Computed values

In experiments on LaFeO3 (Pnma), the ordered moment is 3.77 μB (powder, for Fe, time-of-flight neutron diffraction). Within HSE06, rhombohedral LaFeO$_{3}$ is found to have a largest spin moment on one atom of 4.060 μB. Within LDA, TlSbF6 (space group R-3m) (started as R-3m) is found to have a formation energy of -2.34 eV per atom. Within HSE06, ScPtAu$_{2}$ (space group P4/mmm) (cell parameters taken from ScPtPd$_{2}$) is found to have a density of states within about 0.2 eV of the Fermi level of 0.546 states/eV per atom and a mean Fermi velocity of 4.226 10⁵ m/s. Within PBEsol, LuInSn$_{2}$ (space group P4/nmm) (+3% [110]/[001] shear strain) is found to have a density of states within about 0.2 eV of the Fermi level of 0.432 states/eV per atom, an energy relative to the unstrained cell of 1.585 meV/atom and a shear stress of 0.638 GPa. Sn$_{3}$PbO (space group Cmcm) was studied in PBEsol, where its formation energy equals -0.30 eV per atom. Within r2SCAN, SnGeS4 (space group P-42c) is found to have a lowest optical phonon at the zone centre (negative if imaginary) of 80.20 cm⁻¹. Within PBEsol, MgY$_{2}$Ni$_{4}$Si$_{3}$ (space group P$\bar{4}$m2) is found to have a volume of 15.1 Å³ per atom. Within r2SCAN, CoPd2IrGe8 (space group C2) is found to have a density of states within about 0.4 eV of the Fermi level of 0.293 states/eV per atom. TaRhAu (space group I4mm) ((001) in-plane biaxial strain of -3.6%) was studied in LDA, where its reflectance at 589 nm equals 46.87 %, its refractive index at 589 nm equals 4.758, its extinction coefficient at 589 nm equals 1.633, its refractive index at 193 nm equals 1.740 and its extinction coefficient at 193 nm equals 2.475. C$_{4}$H$_{4}$FN$_{3}$O (space group P2$_{1}$/c) (at 4 GPa) was studied in r2SCAN+D3(BJ) (remark: doubtful), where its electron effective mass equals 3.21 electron masses. Mo$_{4}$SSe$_{3}$Te$_{4}$ (space group Cm) (+1.2% [010]/[100] shear strain) was studied in revTPSS, where its electron effective mass equals 0.62 electron masses. Ta$_{2}$MoO$_{6}$ (space group P$\bar{3}$1m) was studied in PBEsol, where its magnetic moment equals 0.27 μB per atom. Within LDA, HfWN2 (space group P-6) (-1.6% biaxial strain in the (10-10) plane) is found to have a density of states within about 0.4 eV of the Fermi level of 0.148 states/eV per atom, an energy relative to the unstrained cell of 11.53 meV/atom and a mean in-plane stress, positive in tension of -10.58 GPa. Within SG4, CaSnTeO6 (space group P312) (+2% uniaxial strain along [1-100]) is found to have a theoretical smallest direct gap of 2.908 eV. Within N12, pyrite PtN$_{2}$ ((111) in-plane biaxial strain of -1.5%) is found to have a hole mass (harmonic mean over directions) of 0.273 m_e, an energy relative to the unstrained cell of 7.427 meV/atom and a mean in-plane stress, positive in tension of -8.422 GPa. Mo$_{2}$FeB$_{2}$ (space group P4/mbm) ((110) in-plane biaxial strain of +1.6%) was studied in WC, where its density of states within about 0.2 eV of the Fermi level equals 0.548 states/eV per atom, its spin polarisation near the Fermi level equals -30.36 % and its largest spin moment on one atom equals 1.730 μB. Mn4GaGe3 (space group R3) was studied in PBEsol, where its formation energy equals -0.16 eV per atom. MnNi$_{5}$P (space group P4/mmm) was studied in MACE-MPA-0 (machine-learned potential) (remark: without LO-TO splitting), where its highest zone-center phonon equals 377 cm⁻¹. Within r2SCAN, Sc$_{4}$RhCu$_{2}$In (space group R$\bar{3}$m) (+4.5% [0001]/[1$\bar{1}$00] shear strain) is found to have a mean distance to the nearest neighbour of 2.765 Å, a shortest distance from Cu to its first shell of neighbours of 2.779 Å and a longest distance from Cu to its first shell of neighbours of 3.463 Å. Mn$_{2}$VO$_{5}$ (space group C2/c) was studied in PBE+U, where its volume equals 11.0 Å³ per atom. CuZnS$_{2}$O$_{8}$ (space group C2/m) ((001) in-plane biaxial strain of +0.75%) was studied in PBEsol, where its volume equals 11.2 Å³ per atom. ZrNbPt$_{2}$Pd$_{4}$ (space group P4/mmm) was studied in rev-vdW-DF2, where its volume equals 15.8 Å³ per atom. Within SevenNet-0 (machine-learned potential), Li$_{3}$UO$_{4}$ (space group I4/mmm) is found to have a volume of 10.8 Å³ per atom. Within r2SCAN, Sr$_{2}$RhCdN (space group P4/mmm) (ε_[001] = +1%, uniaxial) is found to have a density of states within about 0.2 eV of the Fermi level of 0.374 states/eV per atom, an energy relative to the unstrained cell of 1.466 meV/atom and a uniaxial stress, positive in tension of 2.191 GPa.